DFT results

L12 scandium trialuminide by PET-OMat-S (machine-learned potential) → volume 17 Å³ per atom
rocksalt strontium monoselenide, +1% equibiaxial strain in (001) by PBEsol → volume 30 Å³ per atom [measured: unstrained SrSe (Fm-3m): volume = 30.23 Å³/atom (diffraction)]